First-principles data

Calculations on trigonal MnBi₂O₆ (space group P3̄1m, no. 162) with WC yield a magnetic moment per atom of 0.31 μB per atom.
With r2SCAN+D3(BJ), we obtain for monoclinic HfTiS₄ (space group C2/m, no. 12) a computed smallest direct gap of 0.582 eV.
Calculations on trigonal PdAu₅Ga₂Bi₂ (space group P3m1, no. 156) with PET-OMat-S (machine-learned potential) (remark: doubtful: it relaxed to a cell whose proportions differ from the given one's by over 8%) yield a compression modulus of 64 GPa.
Calculations on rhombohedral Mn₃Cr₅Fe₃Si₅ (space group R3m, no. 160) (-3% equibiaxial strain in (0001)) with PET-OMat-S (machine-learned potential) yield a cell volume per atom of 11.0 Å^3/atom.
With LDA, we obtain for tetragonal bismuth oxyselenide (space group I4/mmm, no. 139) (-1.5% axial strain in the [100] direction) a cell volume per atom of 18.0 Å^3/atom. Measurements on unstrained Bi2O2Se (I4/mmm) find a volume of 18.49 Å³/atom (diffraction).
Calculations on orthorhombic InAlTe₂ (space group Pnma, no. 62) with PBEsol yield a GH of 11.53 GPa, an isotropic Young's modulus in the Voigt–Reuss–Hill (VRH) scheme of 29.05 GPa, a ΔE relative to I4/mcm of 73.53 meV atom⁻¹, a Poisson's ratio from the Hill-averaged bulk and shear moduli of 0.260, a polycrystalline P-wave velocity of 2.558 km/s and a polycrystalline transverse sound velocity of 1.457 km/s.
Calculations on MnCo4In3 (space group R-3m) (+1.5% biaxial strain in the (0001) plane) with PBEsol yield a cell volume per atom of 14.0 Å^3/atom.
With PBEsol, we obtain for trigonal NaCrTe₂ (space group P3̄m1, no. 164) a magnetic moment per atom of 0.75 μB per atom. Measurements on NaCrTe2 (P-3m1) find a saturation moment per atom of 0.65 μB (single crystal, in a saturating field, 2 K, SQUID magnetometry).
With LDA+SOC, we obtain for hexagonal HfTe (space group P6₃/mmc, no. 194) a density of states N(E) averaged over approximately EF ± 0.2 eV of 0.302 states/eV per atom.
Calculations on tetragonal CrPt₄CoP (space group P4/mmm, no. 123) with r²SCAN (remark: doubtful) yield a c44 of 65.46 GPa, a Poisson's ratio from the Hill-averaged bulk and shear moduli of 0.334, a polycrystalline P-wave velocity of 4.563 km/s, a polycrystalline transverse sound velocity of 2.278 km/s and a Debye temperature derived from elastic moduli of 311.2 K.
Calculations on tetragonal Pb₂ZnGe₂O₇ (space group P4̄2₁m, no. 113) (pressurized to 3 GPa) with SevenNet-0 (machine-learned potential) yield a cell volume per atom of 15.2 Å^3/atom.
Calculations on monoclinic magnesium metasilicate (space group P2₁/c, no. 14) (+3% biaxial strain parallel to (100), zero out-of-plane strain) with EV93 yield an electron band mass of 0.45 m0.
With MACE-MPA-0 (machine-learned potential), we obtain for orthorhombic Ta₃Ag (space group Cmmm, no. 65) (pressurized to 8 GPa) a cell volume per atom of 17.3 Å^3/atom.
With PBEsol, we obtain for tetragonal MgZn₄STe₄ (space group I4̄m2, no. 119) (remark: doubtful) an ε(0) of 10.8.
With vdW-DF-C09, we obtain for tetragonal FePt₈ (space group I4/mmm, no. 139) a magnetic moment per atom of 0.55 μB per atom.
With LMBJ, we obtain for cubic zinc monoxide (space group F4̄3m, no. 216) (sheared by +2.25% between the [110] and [001] axes) a computed smallest direct gap of 2.659 eV. When unstrained ZnO (zinc blende, F-43m) is measured, the band gap is 3.27 eV.